Computed values

Crystal & Space group & Case & Theory & Remark & Calculated E$_{gap}$ [eV] & experiment \\
\hline
NaRhSe$_2$ (sodium rhodium selenide) & R$\bar{3}$m & - & HSE06 & - & 1.65 & - \\
ordered Y$_2$Al$_{0.5}$Ga$_{0.5}$Sn$_2$ & Pmmm & 1:1 superlattice & HSE06 & - & 0.00 & - \\
SnGeS2 & Pmc21 & 1 + 1 superlattice & revM06 & - & 2.62 & - \\
ordered Hf$_{0.5}$Zr$_{0.5}$TiIr & Imm2 & 1:1 superlattice & GGA-PBEsol & - & 0.00 & - \\
BaMg$_2$Sb$_2$ (barium magnesium antimonide) & I4/mmm & - & HSE06 & - & 0.86 & - \\
ordered Cd$_{0.5}$Hg$_{0.5}$Te & P3m1 & 3:3 superlattice & r²SCAN & doubtful: the gap is so narrow that the bands may be crossed or inverted & 0.13 & - \\
ordered TiCoSi$_{0.5}$Ge$_{0.5}$ & P2$_1$/m & 2:2 superlattice & HSE06 & - & 0.00 & - \\
Ba2HFI2 & P2_1/m & 2 + 2 superlattice & HSE06@PBE & - & 4.44 & - \\
InGaSe$_3$ (indium gallium selenide) & R3m & - & LDA & - & 0.16 & - \\
CdTeSe2 & C2/m & - & GGA-PBEsol & - & 0.00 & - \\
HfZrCu2Ga2 & P-6m2 & 2 + 2 superlattice & LDA & - & 0.00 & - \\
Hg-Sr-Bi compound Hg$_4$SrBi$_2$ & R$\bar{3}$m & - & LAK & - & 0.00 & - \\
Cs2BiSbS4 & R3m & 2 + 2 superlattice & r²SCAN & - & 0.83 & - \\
AgInSe$_2$ (silver indium selenide) & R3m & - & HSE06 & - & 0.00 & AgInSe2 (I-42d): band gap = 1.2 eV (polycrystal, 295 K, optical transmittance) \\
LiBC & P63/mmc & - & PBE0@PBE & - & 2.20 & - \\
PbTe (lead telluride) & P6$_3$/mmc & - & M06-SX & - & 0.51 & PbTe (rock salt, Fm-3m): band gap = 0.19 eV (4 K, earlier experiment) \\